Calculated properties

HSEsol gives famatinite-type Cu3SbSe4 a calculated least direct gap of 0.21 eV. Experiment gives it a band gap of 0.31 eV. revTPSS gives CrOCl (chromium(III) oxide chloride) (space group Pmmn) (remark: it relaxed far from the starting structure) a calculated least direct gap of 1.74 eV. When it is measured, the band gap is 2.8 eV. r²SCAN-L predicts that δ-caesium lead iodide has a calculated least direct gap of 2.79 eV. HSE gives zircon-type terbium orthophosphate (remark: 4f levels left out) a calculated least direct gap of 7.97 eV. DD-RSH-CAM with spin-orbit coupling predicts that 2H-tungsten(IV) selenide (geometry optimized at the r²SCAN+rVV10 level) has a calculated least direct gap of 1.71 eV. Experiment gives it a smallest direct gap of 1.78 eV (2H, single crystal, 117 K, A exciton series limit, n = 2 to 5, thickness above 200 nm, exciton absorption series). HSE06+D3 gives rock-salt europium(II) selenide (space group Fm-3m) a calculated least direct gap of 0.93 eV. HSE06+D3 predicts that BN (boron nitride) (space group F-43m) has a calculated least direct gap of 10.72 eV. As measured, BN (hexagonal (layered), P63/mmc) has a smallest direct gap of 6.42 eV (film, 300 K, photocurrent excitation spectroscopy). B3LYP predicts that SbSeI (antimony selenide iodide) (space group Pnma) (geometry optimized at the r²SCAN+rVV10 level) has a calculated least direct gap of 2.44 eV. HSE06+D3 predicts that LiV3O8 (space group P21/m) has a calculated least direct gap of 3.43 eV. r²SCANh gives pyrite-type MnSe2 (space group Pa-3) a calculated least direct gap of 1.86 eV. G₀W₀@r²SCAN predicts that α-dysprosium sesquisulfide (geometry: r2SCAN) (remark: 4f levels left out) has a calculated least direct gap of 1.96 eV. Measurements on Dy2S3 (Pnma) find a band gap of 1.77 eV (orthorhombic). HSE06 with spin-orbit coupling predicts that Cs2SnI6 (cesium hexaiodostannate(IV)) (space group Fm-3m) (geometry optimized at the r²SCAN+rVV10 level) has a calculated least direct gap of 0.63 eV.